{"formula": "β-CN2Sr", "sg": "R-3m", "xc": "revPBE+D3", "lattice parameter a [angstrom]": 3.989, "lattice constant c [angstrom]": 15.351, "lab value": "a = 3.973, c = 15.028 Å (293 K, diffraction)"}
{"formula": "sulvanite Cu3NbS4", "sg": "P-43m", "xc": "DFT (LDA)", "E_form [eV atom⁻¹]": -0.62}
{"formula": "Ge3Sc5", "sg": "P63/mcm", "xc": "rVV10", "E_form [eV atom⁻¹]": -0.79}
{"formula": "Ca3Cr2O12Si3", "sg": "Ia-3d", "xc": "HSE06+D3", "orientation-averaged shear modulus G [GPa]": 99.8, "isotropic Young's modulus [GPa]": 250, "Poisson coefficient ν in the isotropic approximation": 0.253, "C11 [GPa]": 325, "C12 [GPa]": 90.1, "C13 [GPa]": 90.1, "lab value": "shear modulus = 92 GPa (uvarovite, garnet, single crystal, 298 K), C11 = 304 GPa (uvarovite, garnet, single crystal, 298 K), C12 = 91 GPa (uvarovite, garnet, single crystal, 298 K)"}
{"formula": "CoP", "sg": "Pnma", "xc": "PBE+U", "orientation-averaged shear modulus G [GPa]": 106, "isotropic Young's modulus [GPa]": 267, "Poisson coefficient ν in the isotropic approximation": 0.260, "C11 [GPa]": 349, "C12 [GPa]": 117, "C13 [GPa]": 105}
{"formula": "monoclinic Ga2Se3", "xc": "BEEF-vdW", "lattice parameter a [angstrom]": 6.853, "length of lattice vector b [angstrom]": 12.052, "lattice constant c [angstrom]": 6.818, "unit-cell angle β [degrees]": 108.58, "lab value": "a = 6.661, b = 11.652, c = 6.649 Å (X-ray powder diffraction, on the paper's own axes)"}
{"formula": "Cs3Bi2I6Cl3", "sg": "P-3m1", "case": "on the r2SCAN+rVV10 structure", "xc": "DD-r2SCANH with spin-orbit coupling", "theoretical band-gap energy [eV]": 2.58, "lab value": "optical gap = 2.07 eV"}
{"formula": "merenskyite (PdTe2)", "xc": "HSEsol", "volume per atom [Å^3/atom]": 23.5, "lab value": "volume = 23.90 Å³/atom (113 K, diffraction)"}